compound & symmetry & case & experimental value & theory & remark & top optical phonon [cm-1] \\
\hline
YGa4AlAs6 & P3m1 & - & - & r2SCAN+D3(BJ) & without LO-TO splitting & 368 \\
HgCu2GeS2Se2 & C2, no. 5 & - & - & PBEsol & without LO-TO splitting & 348 \\
HfZrSe3Te & P3m1 & -2.25% uniaxial strain along [1-100], other dimensions held & - & r2SCAN+D3(BJ) & without LO-TO splitting & 259 \\
InZnNb4Hf4 & Cmmm, no. 65 & - & - & r²SCAN & without LO-TO splitting & 224 \\
RuPdGe & P6_3/mmc, no. 194 & - & - & PET-OMat-S (machine-learned potential) & without LO-TO splitting & 243 \\
PdO2 & P-3m1 & - & - & rev-vdW-DF2 & without LO-TO splitting & 567 \\
GeSn2Se6 & C2/m, no. 12 & - & - & rVV10 & without LO-TO splitting & 228 \\
GaIn5P4Sb2 & C222, no. 21 & uniaxially strained by +0.5% along [010] & - & HSE06 & without LO-TO splitting & 331 \\
lithium thioindate (LiInS2) & P3m1, no. 156 & - & LiInS2 (Pna21): highest zone-centre phonon 400 cm⁻¹ (at room temperature, by infrared reflectivity, on a single crystal) & PBEsol & without LO-TO splitting & 391 \\
Mg3BeTe4 & I-42m, no. 121 & - & - & MACE-MPA-0 (machine-learned potential) & without LO-TO splitting & 438 \\
ZrBi2CaO6 & R3, no. 146 & under 6 GPa & - & r²SCAN & without LO-TO splitting & 672 \\
zirconium monotelluride (ZrTe) & P4/nmm, no. 129 & - & - & optB88-vdW & without LO-TO splitting & 195 \\
GaAl2InP2Sb2 & Pm, no. 6 & keeping the InAl2GaAs2Sb2 lattice & - & r²SCAN & without LO-TO splitting & 401 \\
Mn3Si2Al & Cmmm, no. 65 & keeping the Mn3Ga2Al lattice & - & PBEsol & without LO-TO splitting & 339 \\
BeMgGe2As4 & I-4, no. 82 & - & - & r²SCAN & without LO-TO splitting & 475 \\
Ba2FeInO6 & Fm-3m & - & - & HSE06 & not the ground state; without LO-TO splitting & 682 \\
Nb3W5 & Im-3m & on the lattice of V3W5 & - & r²SCAN & without LO-TO splitting & 319 \\
MgCdZn2S4 & P-42m & +2% biaxial strain in the (001) plane & - & r²SCAN & without LO-TO splitting & 345 \\
LaCuSi & P63/mmc & on the lattice of LaZnSi & - & PET-OMat-S (machine-learned potential) & without LO-TO splitting & 267 \\
Zn3Cd2Se4Te & Imm2, no. 44 & keeping the Mg2Zn3Se4Te lattice & - & PBEsol & without LO-TO splitting & 224 \\
BiMgRbBr6 & P312, no. 149 & keeping the CsMgBiBr6 lattice & - & HSE06 & without LO-TO splitting & 227 \\
WMo2S4Te2 & Cm & - & - & rVV10 & without LO-TO splitting & 402 \\
Zn4Te3Se & Amm2 & - & - & BEEF-vdW & without LO-TO splitting & 187 \\
chalcopyrite ZnSnP2 & I-42d & +1.6% uniaxial strain along [001], other dimensions held & - & PBEsol & without LO-TO splitting & 342 \\